DFT results

Zr₅VN₆ (space group C2/m, monoclinic); PBEsol; V/N 11.4 Å³/atom
diamond-cubic Ge; GFN1-xTB (tight binding) (remark: without LO-TO splitting); highest phonon wavenumber at q = 0 (without LO–TO splitting) 228 cm⁻¹; vs experiment: highest zone-centre phonon = 300 cm⁻¹ (at room temperature, by Raman spectroscopy, on intrinsic Ge)
InBSBr4 (space group F-43m); PBEsol; V/N 29.1 Å³/atom
LiBS2 (space group P3m1); LDA; elastic stiffness c13 24.09 GPa; elastic stiffness c33 135.0 GPa; elastic stiffness c44 11.96 GPa; νH 0.353; polycrystalline longitudinal sound velocity 6.424 km/s; polycrystalline transverse sound velocity 3.063 km/s
YScTa₂O₈ (space group P2, monoclinic); r2SCAN (remark: doubtful); electron effective mass m* 1.87 m_0
tetragonal SrSnO3 (space group I4/mcm); PBE+D3(BJ) (remark: doubtful: it includes the strain energy of another functional's geometry); ΔE relative to Pnma 12.14 meV/atom
Co₂ZrSi₂ (space group I4/mmm, tetragonal); PBE; E_f -0.80 eV per atom
PbZnSSe (space group P3m1, trigonal), +1.5% axial strain in the [0001] direction; LDA; calculated direct band gap 0.409 eV